Computed values

When the (001) surface of PdNiSi2 (space group P21/m) (11.7 Å film) is calculated with rev-vdW-DF2 (remark: doubtful: it includes the strain energy of another functional's geometry), the γ_surf is 1.95 J m-2.
We ran PET-MAD-S 1.6 (machine-learned potential) on C3Nb2V (space group #71) and found that its volume per atom is 10.6 Å3/atom.
When Ni (space group Fm-3m) is calculated with PBE, the net magnetic moment μ is 0.65 μB per atom. In experiments on it, the saturation moment per atom is 0.616 μB.
When the B2NP(11-20) surface (space group #160) (8.6 Å slab) is calculated with SCAN, the ionization potential is 4.94 eV.
We ran PBE+D3 on a Sn dopant on a Sb site (site 4 of 6) in SSb2Te2 (space group #1) (sublattice concentration 1/12) and found that its computed electronic gap between occupied and empty levels is 0.000 eV.
We ran HSE06@PBE on the InKTe2(101) surface (space group #140) (8.5 Å slab) and found that its E_vac − E_CBM is 3.18 eV.
When Sn substituting for Sb in a sheet of LiSbSe2 (under +1% of biaxial strain in its plane, 12.5% Sn) is calculated with TPSS (remark: doubtful), the workfunction is 4.62 eV.
We ran PBE+D3(BJ) on SSeW (space group #160) and found that its formation energy is -0.74 eV/atom.